DFT results

compound, space group, case, theory, remark, result, observed
Ba3CaRu2S9, P-3m1, -, MACE-MPA-0 (machine-learned potential), -, lowest optical-branch frequency at the BZ center (negative for an imaginary mode) -129.3 1/cm, -
Pd₃Ir, Pm3̄m, -, DFT (LDA), -, volume per atom 14.0 A^3/atom, -
Mg₃Cd₃Se₂Te₄, Cm, -, DFT-PBEsol, -, formation energy -0.67 eV/atom, -
chalcopyrite CdSiAs₂, -, -, DFT-r2SCAN, -, reciprocal of the direction-averaged inverse hole effective mass 0.161 mₑ, -
Sn₃ZnBa, I4mm, -, DFT-PBEsol, -, volume per atom 27.7 A^3/atom, -
Rb2N2F, C2/m, +3.6% shear strain between [001] and [010], SG4, -, density of states within about 0.2 eV of the Fermi energy 0.497 states/eV per atom, -
Pt₂Nb₅, I4/mmm, -, MACE-MPA-0 (machine-learned potential), -, Voigt–Reuss–Hill shear modulus 57.25 GPa; aggregate Young's modulus Y (VRH) 156.3 GPa; single-crystal elastic constant C11 282.2 GPa; single-crystal elastic constant C12 166.5 GPa; single-crystal elastic constant C13 137.3 GPa; single-crystal elastic constant C33 294.5 GPa, -
PbCuLa, P6₃mc, "ε_biax = +1.5% in the (101̄0) plane, all other strains zero", DFT-PBEsol, -, density of states within about 0.2 eV of the Fermi energy 0.204 states/eV per atom; strain-induced change in total energy 5.114 meV atom⁻¹; direction-averaged in-plane stress σip (positive for tension) 2.147 GPa, -
Al₄CdP₄Te, R3m, same cell size and shape as CdAl₄P₄Se, DFT-HSE06, -, theoretical min. direct gap 1.716 eV, -
Ir2Ni4In2C, P4/mmm, -, SCAN+rVV10, doubtful: it includes the strain energy of another functional's geometry, formation energy -0.06 eV/atom, -
MnCsSb, P4/nmm, -, TASK, -, net magnetic moment μ 0.00 Bohr magnetons per atom, -
MnFe6Ge, P-6m2, +2.4% uniaxial strain along [11-20], DFT-PBEsol, doubtful, theoretical band gap 0.00 eV, -
Cs3CrO8, I-42m, -, AM05, -, formation energy -1.13 eV/atom, -
Cr₃WTa₄N₄, Amm2, -, DFT-r2SCAN, -, volume per atom 11.4 A^3/atom, -
L12 GaFe₃, Pm3̄m, -2.25% uniaxial strain parallel to [111], DFT-PBEsol, -, "mL (most magnetic element) 0.058 μ_B; strain-induced change in total energy 6.494 meV atom⁻¹; σ (uniaxial, tension positive) -7.688 GPa", -
Al₄GaY₂Si, Amm2, "(001) biaxial strain, ε = +1.5%", DFT-PBEsol, -, density of states within about 0.2 eV of the Fermi energy 0.252 states/eV per atom; direction-averaged in-plane stress σip (positive for tension) 1.394 GPa, -
CuMgSb, P6₃/mmc, -, r2SCAN+rVV10, -, theoretical band gap 0.00 eV, -
CaIn2Se4, P-42m, -, PBEsol+D3(BJ), -, theoretical band gap 1.11 eV, -
C₁₄H₁₄Cl₂HgN₂O, P1̄, under 3 GPa, DFT (LDA), -, electron effective mass m* 1.80 mₑ, -
C₁₆H₃₀Si₂, P1̄, under 2 GPa, r2SCAN+D3(BJ), without LO-TO splitting, maximum zone-center phonon frequency (no LO-TO splitting) 3162 1/cm, -
Cu3BrI2, Imm2, -, DFT-HSE06, -, theoretical min. direct gap 2.492 eV; reciprocal of the direction-averaged inverse hole effective mass 0.519 mₑ, -
GaMn₄C₂As, P6̄m2, -, DFT (LDA), -, theoretical band gap 0.00 eV, -
rocksalt SnSe, -, -, DFT-r2SCAN, -, volume per atom 27.1 A^3/atom, volume = 27.27 Å³/atom (diffraction)
Ba2Bi2O5, Ima2, -3% biaxial strain in the (001) plane, DFT-HSE06, -, theoretical min. direct gap 2.373 eV; strain-induced change in total energy 15.89 meV atom⁻¹; direction-averaged in-plane stress σip (positive for tension) -4.348 GPa, -